Calculated properties

Co2Cu3 (Immm), (001) surface, 6.3 Å film
functional: LDA
net magnetic moment μ: 0.74 μ_B/atom

B2 Cr1 Fe1 (Pmc2₁), (010) face, 12.2 Å film
functional: PBEsol
net magnetic moment μ: 0.60 μ_B/atom

Fe1 Ni1, thin (110)-oriented layer, about 9 Å thick ({100} on the underlying cubic axes), with Mn for the outermost Fe
functional: PBE
net magnetic moment μ: 1.86 μ_B/atom

Ni, (111) face, 4.0 Å film
functional: revPBE
net magnetic moment μ: 0.71 μ_B/atom

Gd1 Ni5 (P6/mmm)
functional: PBEsol
net magnetic moment μ: 1.38 μ_B/atom
lab value: saturation moment per atom = 1.128 μB (polycrystal, 4.2 K, magnetization saturated at 9 T)

ordered Ba₀.₅Sr₀.₅Cu₂B₂O₆ (I422)
functional: PBEsol
remark: not the ground state
net magnetic moment μ: 0.00 μ_B/atom

As2 Ba1 Cr2 (I4/mmm), (101) face, 3.8 Å film
functional: PBEsol
remark: not the ground state
net magnetic moment μ: 1.60 μ_B/atom

Fe1 Mo2 (Fmmm), (001) face, 6.4 Å film
functional: PBE
net magnetic moment μ: 0.79 μ_B/atom

2H-VS₂
functional: PBE+D3(BJ)
net magnetic moment μ: 0.26 μ_B/atom

Co1 O5 Zn4 (Immm)
functional: LDA
net magnetic moment μ: 0.30 μ_B/atom

Mn1 Zn1 (Pm3̄m), (110) face, 4.2 Å film
functional: PBEsol
net magnetic moment μ: 1.65 μ_B/atom

Al3 Ru2, thin (001)-oriented layer, about 7 Å thick, with Co for the outermost Al
functional: PBE
net magnetic moment μ: 1.19 μ_B/atom